r2SCAN+rVV10 gives monoclinic Mn2CoS2O4 (No. 8) (under uniaxial strain of -0.8% in the [010] direction) a lattice parameter a of 15.38 Å, a b lattice parameter of 2.864 Å, a lattice constant c of 5.260 Å, a ρ_calc of 4.256 g/cc, a nearest-neighbor distance averaged over all atoms of 1.972 Å and a shortest Co–neighbor distance in the first coordination shell of 1.890 Å.
DFT-r2SCAN predicts that tetragonal Ta5Mn4Ir (No. 123) (under uniaxial strain of +1.2% in the [110] direction) has a lattice parameter a of 3.055 Å, a lattice constant c of 15.62 Å, a ρ_calc of 15.01 g/cc, a nearest-neighbor distance averaged over all atoms of 2.631 Å, a shortest Ir–neighbor distance in the first coordination shell of 2.774 Å and a longest Ir–X distance (X = first-shell neighbor) of 3.231 Å.
DFT-r2SCAN predicts that β-Li3TaO4 (No. 15) (at a pressure of 2.5 GPa) has a lattice parameter a of 8.397 Å, a b lattice parameter of 8.425 Å, a lattice constant c of 9.229 Å, a ρ_calc of 6.073 g/cc, a nearest-neighbor distance averaged over all atoms of 1.969 Å and a shortest O–neighbor distance in the first coordination shell of 1.881 Å. In the lab, Li3TaO4 (C2/c) shows a = 8.508, b = 8.516, c = 9.338 Å (diffraction, on the paper's own axes).
DFT-r2SCAN gives orthorhombic RhSn (No. 62) a lattice parameter a of 5.833 Å, a b lattice parameter of 3.905 Å, a lattice constant c of 6.607 Å, a ρ_calc of 9.782 g/cc, a nearest-neighbor distance averaged over all atoms of 2.659 Å and a shortest Rh–neighbor distance in the first coordination shell of 2.659 Å.
DFT-r2SCAN gives LaLi3Al2 (P6/mmm) (+0.5% uniaxial strain along [11-20]) (remark: doubtful) a lattice parameter a of 5.430 Å, a nearest-neighbor distance averaged over all atoms of 2.819 Å and an average lateral strain of -1.281 %.
DFT-r2SCAN gives tetragonal Sr2Sc2O5 (No. 123) a lattice parameter a of 4.083 Å, a lattice constant c of 7.846 Å, a ρ_calc of 4.381 g/cc and a nearest-neighbor distance averaged over all atoms of 2.184 Å.
DFT-PBEsol gives Mn14FeGa (Amm2) (remark: doubtful) a lattice parameter a of 8.007 Å, a b lattice parameter of 4.910 Å, a lattice constant c of 8.582 Å, a ρ_calc of 8.807 g/cc and a nearest-neighbor distance averaged over all atoms of 2.390 Å.
DFT-r2SCAN gives rhombohedral GeC (No. 160) a lattice parameter a of 3.228 Å, a lattice constant c of 71.39 Å, a ρ_calc of 5.892 g/cc, a nearest-neighbor distance averaged over all atoms of 1.977 Å and a minimum pair distance r_min around Ge sites of 1.977 Å.
DFT-r2SCAN predicts that SnGePb6 (Pmm2) (at 0.5 GPa) has a lattice parameter a of 4.718 Å, a b lattice parameter of 4.737 Å, a lattice constant c of 13.60 Å, a ρ_calc of 7.839 g/cc, a nearest-neighbor distance averaged over all atoms of 2.879 Å and a shortest Pb–neighbor distance in the first coordination shell of 2.792 Å.
DFT-HSE06 predicts that orthorhombic Fr3KBr4 (No. 65) (under uniaxial strain of +1.5% in the [010] direction) has a lattice parameter a of 10.34 Å, a b lattice parameter of 14.83 Å, a lattice constant c of 5.148 Å, a ρ_calc of 4.324 g/cc, a nearest-neighbor distance averaged over all atoms of 3.593 Å and a shortest K–neighbor distance in the first coordination shell of 3.517 Å.
DFT-HSE06 predicts that tetragonal Mg2SeS (No. 115) has a lattice parameter a of 4.103 Å, a lattice constant c of 5.793 Å, a ρ_calc of 2.719 g/cc, a nearest-neighbor distance averaged over all atoms of 2.490 Å, a shortest Se–neighbor distance in the first coordination shell of 2.555 Å and a longest Se–X distance (X = first-shell neighbor) of 2.555 Å.
DFT-PBEsol predicts that A15 Nb3Ge (Pm-3n) has a lattice parameter a of 5.102 Å, a ρ_calc of 8.786 g/cc and a nearest-neighbor distance averaged over all atoms of 2.626 Å. Experimentally, it has a = 5.144 Å (powder, X-ray diffraction) and a density of 8.47 g/cm³ (β-W type, X-ray density).
DFT-r2SCAN predicts that monoclinic ZrTiPd2Si4 (No. 6) (biaxial ε_∥ = -1.5%, (001) plane) has a lattice parameter a of 4.774 Å, a b lattice parameter of 3.651 Å, a lattice constant c of 7.163 Å, a ρ_calc of 6.175 g/cc, a nearest-neighbor distance averaged over all atoms of 2.451 Å and a shortest Ti–neighbor distance in the first coordination shell of 2.483 Å.
DFT-r2SCAN predicts that orthorhombic Hf3Co2Pt2Si5 (No. 25) has a lattice parameter a of 4.062 Å, a b lattice parameter of 8.151 Å, a lattice constant c of 5.965 Å, a ρ_calc of 9.955 g/cc and a nearest-neighbor distance averaged over all atoms of 2.421 Å.
DFT-r2SCAN predicts that rhombohedral Y4Zn3Ga (No. 166) (under uniaxial strain of +1.2% in the [1-100] direction) has a lattice parameter a of 5.080 Å, a lattice constant c of 24.70 Å, a ρ_calc of 5.654 g/cc, a nearest-neighbor distance averaged over all atoms of 3.058 Å, a shortest Ga–neighbor distance in the first coordination shell of 3.087 Å and a longest Ga–X distance (X = first-shell neighbor) of 3.114 Å.
DFT-HSE06 predicts that Mg2NiPdO6 (R3) has a lattice parameter a of 4.993 Å, a lattice constant c of 13.64 Å, a ρ_calc of 5.241 g/cc and a nearest-neighbor distance averaged over all atoms of 1.903 Å.
DFT-r2SCAN predicts that stannite-type Cu2HgSnSe4 has a lattice parameter a of 5.868 Å, a lattice constant c of 11.48 Å, a ρ_calc of 6.402 g/cc, a nearest-neighbor distance averaged over all atoms of 2.474 Å, a shortest Hg–neighbor distance in the first coordination shell of 2.689 Å and a longest Hg–X distance (X = first-shell neighbor) of 2.689 Å. Experiment gives it a = 5.83 Å and a density of 6.47 g/cm³ (tetragonal, experimental density).
DFT-r2SCAN predicts that trigonal NiTi (No. 147) (biaxial ε_∥ = +1%, (0001) plane) has a lattice parameter a of 7.285 Å, a lattice constant c of 5.255 Å, a ρ_calc of 6.593 g/cc, a nearest-neighbor distance averaged over all atoms of 2.474 Å, a shortest Ni–neighbor distance in the first coordination shell of 2.394 Å and a longest Ni–X distance (X = first-shell neighbor) of 3.046 Å. When unstrained NiTi (phase not stated) is measured, the density is 6.45 g/cm³ (near-equiatomic alloy). When unstrained NiTi (P-3) is measured, a = 7.341, c = 5.27 Å (diffraction).
DFT-r2SCAN predicts that monoclinic Cu2Ni3Sn2 (No. 12) (biaxial ε_∥ = -1.5%, (001) plane) has a lattice parameter a of 11.21 Å, a b lattice parameter of 3.966 Å, a lattice constant c of 4.967 Å, a ρ_calc of 8.291 g/cc, a nearest-neighbor distance averaged over all atoms of 2.448 Å and a shortest Sn–neighbor distance in the first coordination shell of 2.493 Å.
DFT-PBEsol gives tetragonal ZrMnRh2 (No. 123) a lattice parameter a of 4.146 Å, a lattice constant c of 3.530 Å, a ρ_calc of 9.633 g/cc and a nearest-neighbor distance averaged over all atoms of 2.722 Å.
DFT-r2SCAN predicts that tetragonal Mg3Cu4Al (No. 139) has a lattice parameter a of 4.347 Å, a lattice constant c of 12.27 Å, a ρ_calc of 5.071 g/cc and a nearest-neighbor distance averaged over all atoms of 2.626 Å.
DFT-r2SCAN gives rhombohedral Cd6ZnS2Se5 (No. 160) (biaxial ε_∥ = -1.2%, (0001) plane) a lattice parameter a of 4.184 Å, a lattice constant c of 73.75 Å, a ρ_calc of 5.341 g/cc, a nearest-neighbor distance averaged over all atoms of 2.556 Å, a shortest Se–neighbor distance in the first coordination shell of 2.444 Å and a longest Se–X distance (X = first-shell neighbor) of 2.650 Å.
DFT-PBEsol predicts that Hf2Ir2Co2InGa (P-4m2) (P-4m2 order with 67% unlike pairs) has a lattice parameter a of 4.181 Å, a lattice constant c of 6.891 Å, a ρ_calc of 14.39 g/cc and a nearest-neighbor distance averaged over all atoms of 2.680 Å.
r2SCAN+rVV10 gives monoclinic SnMoSe4 (No. 8) (at a pressure of 2 GPa) a lattice parameter a of 11.97 Å, a b lattice parameter of 3.490 Å, a lattice constant c of 6.526 Å, a ρ_calc of 6.589 g/cc, a nearest-neighbor distance averaged over all atoms of 2.567 Å and a shortest Sn–neighbor distance in the first coordination shell of 2.740 Å.
DFT-PBEsol predicts that tetragonal FeIr3Ga2 (No. 123) (biaxial ε_∥ = +1%, (110) plane) has a lattice parameter a of 2.997 Å, a lattice constant c of 9.133 Å, a ρ_calc of 15.63 g/cc, a nearest-neighbor distance averaged over all atoms of 2.580 Å, a shortest Ir–neighbor distance in the first coordination shell of 2.568 Å and a longest Ir–X distance (X = first-shell neighbor) of 2.644 Å.
PBE+U gives ErMnO3 (P63cm) a lattice parameter a of 6.155 Å and a lattice constant c of 11.50 Å. As measured, it has a = 6.112, c = 11.42 Å (293 K, diffraction).
DFT-r2SCAN predicts that tetragonal LaCoGa5 (No. 123) has a lattice parameter a of 4.300 Å, a lattice constant c of 6.983 Å, a ρ_calc of 7.028 g/cc and a nearest-neighbor distance averaged over all atoms of 2.650 Å.
DFT-r2SCAN gives orthorhombic TiRuSi (No. 62) (under uniaxial strain of -2% in the [010] direction) a lattice parameter a of 6.112 Å, a b lattice parameter of 3.898 Å, a lattice constant c of 7.221 Å, a ρ_calc of 6.834 g/cc, a nearest-neighbor distance averaged over all atoms of 2.477 Å and a shortest Ru–neighbor distance in the first coordination shell of 2.372 Å.
DFT-r2SCAN gives triclinic Pd10SeS7 (No. 1) (under uniaxial strain of -1% in the [010] direction) a lattice parameter a of 4.512 Å, a b lattice parameter of 6.428 Å, a lattice constant c of 10.82 Å, a ρ_calc of 7.400 g/cc, a nearest-neighbor distance averaged over all atoms of 2.347 Å and a shortest Pd–neighbor distance in the first coordination shell of 2.326 Å.
DFT-PBEsol predicts that anti-CdCl2-type Cs2O has a lattice parameter a of 4.125 Å, a lattice constant c of 20.65 Å, a ρ_calc of 4.613 g/cc, a nearest-neighbor distance averaged over all atoms of 2.821 Å, a shortest O–neighbor distance in the first coordination shell of 2.821 Å and a longest O–X distance (X = first-shell neighbor) of 2.821 Å. Experimentally, it has a = 4.256, c = 18.99 Å (X-ray powder diffraction) and a density of 4.65 g/cm³.
DFT-r2SCAN gives tetragonal Fe5Co3 (No. 139) a lattice parameter a of 4.005 Å, a lattice constant c of 11.36 Å, a ρ_calc of 8.310 g/cc and a nearest-neighbor distance averaged over all atoms of 2.452 Å.
DFT-PBEsol gives hexagonal Li2NbVS4 (No. 187) a lattice parameter a of 3.268 Å, a lattice constant c of 12.69 Å, a ρ_calc of 4.045 g/cc and a nearest-neighbor distance averaged over all atoms of 2.440 Å.